First-principles data

zinc-blende CdTe in F-43m, -4.5% uniaxial strain along [111]
functional: HSE06@PBE
calculated minimum vertical band gap: 1.096 eV
measured: unstrained CdTe (β, F-43m): band gap = 1.44 eV (300 K)

KO6ScTaY in P4mm, #99
functional: PBE+D3(BJ)
calculated minimum vertical band gap: 2.504 eV

cubic O3W, (111) biaxial strain, ε = +0.8%
functional: HSE06@PBE
calculated minimum vertical band gap: 3.142 eV
measured: unstrained O3W (P21/c): smallest direct gap = 3.5 eV (direct optical gap, photoelectrochemical)

AlGaSb2 in P3m1, #156
functional: DFT (LDA)
calculated minimum vertical band gap: 0.167 eV

aphthitalite (K3NaO8S2), (10-10) biaxial strain, ε = +2.4%
functional: PBE0@PBE
calculated minimum vertical band gap: 8.095 eV

NaSbSeTe in R3m, #160
functional: HSE06@PBE
calculated minimum vertical band gap: 1.719 eV

half-Heusler BiLiMg in F-43m, #216
functional: DFT-HSE06
calculated minimum vertical band gap: 1.092 eV
measured: band gap = 0.4 eV (antifluorite type)

HfO4Zr in Pc, #7, at 1.5 GPa
functional: DFT-r2SCAN
calculated minimum vertical band gap: 4.355 eV

Al2LaO6Y in R32, #155, uniaxial [0001] strain of +2.4%
functional: DFT-PBEsol
calculated minimum vertical band gap: 4.583 eV

AlGa3In2N6 in P3m1, #156, (11-20) biaxial strain, ε = -1.6%
functional: DFT-PBE
calculated minimum vertical band gap: 0.496 eV

GaInP2 in P3m1, #156, (0001) biaxial strain, ε = +1.2%
functional: HSE06@PBE
calculated minimum vertical band gap: 1.272 eV
measured: unstrained GaInP2 (alloy, F-43m): band gap = 1.9 eV (295 K)

O1-NiO2 in P-3m1
functional: PBE+D3(BJ)
calculated minimum vertical band gap: 1.018 eV

C2MgSc2 in P-6m2, #187, (0001) biaxial strain, ε = +0.5%
functional: DFT-HSE06
calculated minimum vertical band gap: 0.733 eV

AuCl in I41/amd, #141
functional: PBE0@PBE
calculated minimum vertical band gap: 2.713 eV

S2Zr in P42/nmc, #137
functional: DFT-HSE06
calculated minimum vertical band gap: 1.737 eV

fluorite-type F2Sr, under biaxial strain of +1.6% in the (110) plane, other dimensions fixed
functional: PBE+D3(BJ)
calculated minimum vertical band gap: 6.835 eV